Ruddlesden-Popper ZrBa2S4; r²SCAN+rVV10; bulk modulus: 63 GPa
Co3Ca2As4 (P-4m2, No. 115); r²SCAN+rVV10; largest atomic moment: 0.83 μB; magnetisation: 0.18 T; size of the spin polarisation at Fermi level: 5 %; lead of parallel spins over the best other order: 5 meV per magnetic atom
CuC3N3H5SBr (P2_1/c, No. 14); DFT-HSE06; theoretical band gap: 3.64 eV
(110)-oriented Ta2AlO6 surface (P4_2/mnm, No. 136); DFT-r2SCAN; ionization potential: 4.56 eV
Sc4BiS2 (Cmcm); derived from Eliashberg theory (on r²SCAN's linear response, with PBEsol's spin-orbit correction); thermodynamic critical field at 0 K: 0 mT
CdHgS2 (P3m1, No. 156); DFT-HSE06; formation energy: -0.51 eV per atom
hafnon (HfSiO4); DFT-PBEsol; formation energy: -3.25 eV per atom [lab value: formation enthalpy = -2050 kJ/mol (powder, 298 K, drop solution calorimetry)]
Hf3ScN4 (Pm-3m, No. 221); DFT-r2SCAN; root-mean-square Fermi velocity: 10.67 10⁵ m/s; plasma frequency along a: 8.03 eV; plasma frequency along b: 8.03 eV; plasma frequency along c: 8.03 eV